DFT results

Crystal, Symmetry, System, measured, Theory, Remark, Result
SnNi2Y2, "Immm, no. 71", -, -, DFT-r2SCAN, -, a-axis lattice constant 4.260 Å; lattice constant b 5.599 Å; cell parameter along the c axis 8.317 Å; mass per unit volume 6.928 g cm⁻³; average nearest-neighbor distance 2.664 Å; shortest nearest-neighbor distance 2.372 Å
YInS3, Cm, -, -, PET-MAD-S 1.6+D3(BJ) (machine-learned potential), -, cell volume per atom 25.5 Å^3/atom
Pb2Ag5O6, "P-31m, no. 162", "neutral native oxygen interstitial, 39-atom cell, from the pure elements", -, DFT-r2SCAN, -, defect formation enthalpy ΔH_f 0.91 eV
NiO, R-3m, "Re substituting for Ni, 1 in 14", "undoped NiO (R-3m): band gap = 4.0 eV (powder, O K-edge x-ray emission and absorption)", DD-RSH-CAM, "doubtful: the moment doesn't fit the electron count, so bands are partly filled on this k-mesh", calculated largest gap near E_F 3.758 eV; calculated ε(lowest unoccupied) − ε(highest occupied) 0.000 eV; total magnetization of the cell 0.750 Bohr magnetons; largest local spin magnetic moment μ_spin 1.770 Bohr magnetons
(100) Pd2Y3 surface, "P4/mbm, no. 127", 11.5 Å film, -, r2SCAN+D3(BJ), -, work function Φ 3.33 eV
ZnCuAuRh, "F-43m, no. 216", -, -, rMS-RPBEl, doubtful: it includes the strain energy of another functional's geometry, ΔH_f -0.19 eV per atom
In2Se5, "I4/m, no. 87", "neutral vacant indium site, 28-atom cell", -, mBEEF, -, total magnetization of the cell 3.003 Bohr magnetons; largest local spin magnetic moment μ_spin 0.220 Bohr magnetons
Sr4Mg3Ag, -, "(110) film, about 11 Å thick (on the ordered crystal's own axes)", -, DFT-r2SCAN, -, work function Φ 2.77 eV
(010) InTi2Hf3 surface, "Cmmm, no. 65", 19.8 Å film, -, DFT-r2SCAN, -, electronic DOS in a window of about ±0.2 eV centered on the Fermi energy 1.402 states/eV per atom
β-Sr2SiO4, P21/c, "H substituting for O (site 3 of 4), 1 in 16", -, DFT-r2SCAN, -, total magnetization of the cell 1 Bohr magnetons; largest local spin magnetic moment μ_spin 0.125 Bohr magnetons
SnTaSSe3, "Pm, no. 6", "two-dimensional structure, 4 layers", -, r2SCAN+D3(BJ), doubtful, work function Φ 5.28 eV
(110) PdTi surface, "P4/mmm, no. 123", 3.9 Å film, -, DFT-HSE06, doubtful: it includes the strain energy of another functional's geometry, surface energy per unit area 1.89 J/m^2
Al7La6, "R-3m, no. 166", -, -, DFT-PBEsol, -, min. optical phonon freq. at Γ (imag. as negative) 54.13 cm-1
Sc5In3N8, Cmmm, "neutral Sc-on-In antisite (site 3 of 3), 32-atom cell, from the pure elements", -, DFT-r2SCAN, -, defect formation enthalpy ΔH_f -4.68 eV
(11-20) TlKO2 surface, "R-3m, no. 166", 6.9 Å film, -, SevenNet-0 (machine-learned potential), -, surface energy per unit area 0.51 J/m^2
TaW3S4Se4, Pm, "Nb substituting for W (site 3 of 3), 1 in 6", -, HSE06+D3(BJ), -, electronic DOS in a window of about ±0.4 eV centered on the Fermi energy 0.290 states/eV per atom
c-TiS2, -, "substitutional barium impurity at the titanium site, 1 in 16", -, MACE-MPA-0+D3(BJ) (machine-learned potential), -, substitutional energy 1.73 eV
Zn4HgSeTe4, "Cm, no. 8", -, -, DFT-r2SCAN, -, hole effective mass (harmonic mean over directions) 0.411 m_e
anti-CdI2-type Ti2O, P-3m1, "P substituting for O, 1 in 9", -, BLYP, -, electronic DOS in a window of about ±0.4 eV centered on the Fermi energy 0.529 states/eV per atom
BiSb7O4S8, I4mm, -, -, HSE06+D3(BJ), -, absorption edge at α = 10 μm⁻¹ 1.034 eV; reflectivity at 589 nm 53.10 %; refractive index n (λ = 589 nm) 4.187; Im(ñ) at 589 nm 2.968; refractive index n (λ = 193 nm) 1.535; Im(ñ) at 193 nm 2.534
HfTa2C2, Immm, -, -, DFT-r2SCAN, -, ΔH_f -0.81 eV per atom
CaAsSe3, "P1, no. 1", "substitutional sulfur impurity at the arsenic site (site 1 of 2), 1 in 6", -, DFT-r2SCAN, -, calculated largest gap near E_F 0.353 eV; calculated ε(lowest unoccupied) − ε(highest occupied) 0.112 eV
IrRh4, I4/m, "(110) surface, 4.2 Å film", -, DFT-PBEsol, -, surface energy per unit area 3.09 J/m^2
Cu2MgCa2, "P-3m1, no. 164", "substitutional aluminum impurity at the magnesium site, 1 in 6", -, DFT-HSE06, -, substitutional energy -0.58 eV